DFT results

| Formula | Space group | Case | experimental value | Theory | Remark | Calculated VBM–CBM gap [eV] |
|---|---|---|---|---|---|---|
| AsGaInSb | R3m, rhombohedral | - | - | r2SCAN+D3(BJ) | - | 0.00 |
| Mg4O5Zn | I4/mmm, tetragonal | at 9 GPa | - | DD-r2SCANH | - | 6.61 |
| Zn2SSe | P3m1 | +1% biaxial strain in the (0001) plane | - | HSE | - | 2.67 |
| B2 MnPd | Pm-3m | +1% biaxial strain in the (110) plane | unstrained MnPd (P4/mmm): band gap 0 eV (metallic, no gap) | r²SCAN | not the ground state | 0.00 |
| Br6CsLiRbRh | P3m1, trigonal | - | - | rSCAN | - | 1.81 |
| AlGaIn2Sb4 | I-4, tetragonal | - | - | HSE | - | 0.86 |
| CoFe2Si | I-4m2, tetragonal | - | - | HSE | - | 0.00 |
| Au3CuNi6Zn2 | C2/m, monoclinic | - | - | HSE | doubtful: the cell isn't fully relaxed | 0.00 |
| HfN6Nb2Zr3 | P-6m2, hexagonal | - | - | r²SCAN | - | 0.00 |
| Cd4MgSe5TeZn | Cm, monoclinic | ε_biax = -1% in the (001) plane | - | r2SCAN0+SOC | - | 2.45 |
| AlZr | P4/nmm, tetragonal | - | AlZr (Cmcm): band gap 0 eV (metallic, no gap) | HSE | - | 0.00 |
| CsRbHgO2 | I4mm | - | - | AM05 | - | 1.97 |
| Al4InSb5 | Cm, monoclinic | - | - | HSE | - | 1.66 |
| GaAl3N4 | C2/m | -1.5% biaxial strain in the (001) plane, other dimensions held | Al0.75Ga0.25N (alloy, wurtzite, P63mc): band gap 5.25 eV (film, 300 K, deep-UV photoluminescence) | HSE | - | 4.80 |
| Pt2Se3Te3Zr | P3m1, trigonal | - | - | HSE12+SOC | - | 0.00 |
| Cs2Li4BiSb | Pmm2 | - | - | r2SCAN+D4 | - | 1.00 |
| 1T-Se2V | - | -2% uniaxial deformation along [0001] | - | HSE12s | - | 0.00 |
| B2Co | P63/mmc, hexagonal | - | - | r²SCAN | - | 0.00 |
| C2Ta2Ti | Immm, orthorhombic | - | - | HSE12s | - | 0.00 |
| C4SiTaTi2 | P3m1, trigonal | at 4.5 GPa | - | HSE12s | - | 0.00 |
| B3V | C2/m, monoclinic | - | - | LDA | - | 0.00 |
| Al2Ga3N5 | I-4m2, tetragonal | at 6 GPa | Al0.4Ga0.6N (alloy, wurtzite, P63mc): band gap 4.22 eV (film, 295 K, optical transmission) | r2SCANh | - | 3.89 |
| CsN3 | R-3m, rhombohedral | - | - | HSE | - | 4.90 |
| C3CrTaTi | Imm2, orthorhombic | - | - | HISS | - | 0.00 |
| Cd2STe | I-42d, tetragonal | - | - | HSE | - | 1.58 |
| N | Cmcm, orthorhombic | +1.5% uniaxial deformation along [010] | N2 (Pa-3): optical gap 8.5 eV (film, 6 K, VUV absorption) | r2SCAN+D3(BJ) | - | 7.59 |
| CaS | P63/mmc, hexagonal | uniaxial ε_[11-20] = +1%, ε_⊥ = 0 | unstrained CaS (phase not stated): band gap 4.43 eV (2 K, indirect, X-Γ) | rSCAN | - | 3.06 |
| Cr2MnS4 | P-1, triclinic | - | - | PBEsol+DMFT | - | 0.49 |
| O12WY6 | R-3, rhombohedral | +2.4% uniaxial deformation along [0001] | - | DD-RSH-CAM | - | 6.06 |
| Rh2TaZn | I4/mmm, tetragonal | - | - | HSE | - | 0.00 |
| Hf4InRh | P4/mmm, tetragonal | ε_biax = +1.2% in the (001) plane | - | r²SCAN | - | 0.00 |
| As2STe2 | R-3m, rhombohedral | - | - | evGW0@r2SCAN | - | 0.87 |